Calculated properties

Pd$_{2}$CuZn (P4/mmm, tetragonal) / r²SCAN / atomic volume 14 Å³/atom
RbEuAsS$_{3}$ (P2$_{1}$/c, monoclinic) / r²SCAN+rVV10 / atomic volume 26 Å³/atom; vs experiment: volume 26.42 Å³/atom (100 K, diffraction)
Bi$_{3}$MoO$_{7}$ (C2, monoclinic) / r²SCAN+U / atomic volume 15 Å³/atom
RbKPuCl$_{6}$ (P$\bar{3}$1c, trigonal) / r²SCAN+rVV10 / atomic volume 34 Å³/atom
PaZrN$_{3}$ (C2/m, monoclinic) / r²SCAN / atomic volume 13 Å³/atom
C17H8F3N5 (P-1) / r²SCAN+rVV10 / atomic volume 11 Å³/atom
Y2Ni3AgSn4 (P-4m2) / r²SCAN / atomic volume 20 Å³/atom
Na4Cu(P3O9)2·4H2O (P-1) / r²SCAN+U / atomic volume 11 Å³/atom; vs experiment: volume 11.08 Å³/atom (diffraction)
Rh$_{4}$Pb$_{5}$ (Fmmm, orthorhombic) / r²SCAN / atomic volume 21 Å³/atom; vs experiment: volume 20.69 Å³/atom (diffraction)
CsBaAsSe4 (P21/m) / r²SCAN+rVV10 / atomic volume 34 Å³/atom
Nd3BiO4Cl4 (Pmm2) / r²SCAN / atomic volume 19 Å³/atom
Zn$_{3}$Ni$_{2}$Mn$_{4}$O$_{12}$ (C2/c, monoclinic) / r²SCAN+U / atomic volume 10 Å³/atom
TlHgIrF$_{6}$ (P$\bar{3}$1c, trigonal) / r²SCAN / atomic volume 19 Å³/atom
La$_{2}$NiGa$_{2}$ (C2/m, monoclinic) / r²SCAN / atomic volume 24 Å³/atom
MgIrAgZn (F$\bar{4}$3m, cubic) / r²SCAN / atomic volume 15 Å³/atom
CePr3N4 (Cmmm) / r²SCAN / atomic volume 17 Å³/atom
RbBeCl$_{3}$ (C2/m, monoclinic) / r²SCAN+rVV10 / atomic volume 25 Å³/atom
CuSO4 (Pban) / r²SCAN+rVV10 / atomic volume 11 Å³/atom; vs experiment: CuSO4 (Pnma): volume 11.36 Å³/atom (diffraction)
Sc$_{4}$Ru$_{2}$ZnSn (R$\bar{3}$m, rhombohedral) / r²SCAN / atomic volume 18 Å³/atom
Ba$_{5}$Sb$_{2}$OSe (P4/mmm, tetragonal) / r²SCAN+rVV10 / atomic volume 37 Å³/atom
C$_{30}$H$_{14}$F$_{10}$ (P$\bar{1}$, triclinic) / r²SCAN+rVV10 / atomic volume 10 Å³/atom
RbNpTaO$_{6}$ (Imma, orthorhombic) / r²SCAN+U / atomic volume 17 Å³/atom
NaH4I (Immm) / r²SCAN+rVV10 / atomic volume 21 Å³/atom
Cs2NaSmI6 (Fm-3m) / r²SCAN+rVV10 / atomic volume 45 Å³/atom